First-principles data

DFT (PBE) run on BiAuHg2 (F-43m), 3 GPa finished: volume = 23.5 Å³ per atom
PET-OMat-S (machine-learned potential) run on La2CsCAs (P4mm) finished: volume = 39.5 Å³ per atom
MACE-MPA-0 (machine-learned potential) run on TaTi2HfSi4 (Pmmm) finished: formation energy = -0.43 eV per atom
PBE+D3(BJ) run on InS (R3m) finished: volume = 26.2 Å³ per atom [measured: InS (Pnnm): volume 23.29 Å³/atom (diffraction)]
r2SCAN meta-GGA run on Ga3AsP2O12 (C2), +0.8% biaxial strain in the (100) plane finished: energy relative to the unstrained cell = 0.449 meV/atom, mean in-plane stress, positive in tension = 0.674 GPa
r2SCAN meta-GGA run on NiGeC (F-43m) finished: formation energy = 1.11 eV per atom
PET-OMat-S (machine-learned potential) run on LaSi2 (P4132) finished: volume = 22.2 Å³ per atom
DFT (PBEsol) run on TaMo5N6 (C2/m), +2.4% uniaxial strain along [010] finished: longest distance from N to its first shell of neighbours = 2.211 Å, mean transverse strain = -0.632 %
DFT (PBEsol) run on α-Si3N4, (0001) biaxial strain, ε = -0.5% finished: hole mass (harmonic mean over directions) = 1.394 m_e, energy relative to the unstrained cell = 0.845 meV/atom, mean in-plane stress, positive in tension = -2.400 GPa
MACE-MPA-0 (machine-learned potential) run on TiZr2SiO8 (Cmm2) finished: volume = 11.2 Å³ per atom
DFT (PBEsol) run on C14 Mn2Zr finished: volume = 13.8 Å³ per atom
MACE-MPA-0 (machine-learned potential) run on PbSi5N8 (Pm) finished: formation energy = -0.67 eV per atom
DFT (PBEsol) run on In2AgNiPd (P3m1), (0001) biaxial strain, ε = +0.75% finished: strain normal to the (0001) plane = -0.497 %
WC run on Ta4C3 (R3m) finished: density of states within about 0.2 eV of the Fermi level = 0.251 states/eV per atom
r2SCAN meta-GGA run on InMo3Te3 (P63/m), (0001) biaxial strain, ε = -3% finished: lattice constant a = 9.329 Å, lattice constant c = 4.627 Å, density = 7.480 g/cm³, mean distance to the nearest neighbour = 2.823 Å, shortest distance from Mo to its first shell of neighbours = 2.628 Å, longest distance from Mo to its first shell of neighbours = 2.886 Å [measured: unstrained InMo3Te3 (P63/m): a = 9.38, c = 4.58 Å]
GFN1-xTB (tight binding) run on GeSi3 (R3m), (0001) biaxial strain, ε = +2.4% (remark: without LO-TO splitting) finished: highest zone-center phonon frequency = 401 cm⁻¹ [measured: Si0.75Ge0.25 (diamond-type random alloy, Fd-3m): highest zone-centre phonon 502 cm⁻¹ (film, 300 K, Raman scattering)]
DFT (PBEsol) run on WHfO5 (Pm), under biaxial strain of -3% in the (010) plane, other dimensions fixed (remark: doubtful: the gap is so narrow that the bands may be crossed or inverted) finished: calculated band gap = 0.14 eV
DFT (PBEsol) run on PdAgCuBi (P3m1) finished: formation energy = 0.22 eV per atom
SevenNet-l3i5 (machine-learned potential) run on Sb2SeTe2, atomically thin sheet, biaxial in-plane strain ε = +0.5% finished: lowest optical phonon at the zone centre (negative if imaginary) = 31.41 cm⁻¹
DFT (PBEsol) run on Na4RbK3S4 (P-43m) finished: volume = 28.9 Å³ per atom
PW91 run on Zn3Mg5Se8 (R3m) finished: formation energy = -0.95 eV per atom
GFN1-xTB (tight binding) run on α-Ge finished: bulk modulus = 69 GPa [measured: bulk modulus 75.2 GPa (single crystal, 298 K, from single-crystal stiffnesses)]
r2SCAN meta-GGA run on C15 Ru2Th, (001) biaxial strain, ε = -1% (remark: without LO-TO splitting) finished: highest zone-center phonon frequency = 240 cm⁻¹
DFT (PBEsol) run on CdCaC2O6 (R-3), (10-10) biaxial strain, ε = +1.5% finished: lattice constant c = 16.74 Å, density = 3.766 g/cm³, mean distance to the nearest neighbour = 1.501 Å, shortest distance from Ca to its first shell of neighbours = 2.349 Å, longest distance from Ca to its first shell of neighbours = 2.367 Å, strain normal to the (10-10) plane = -1.443 %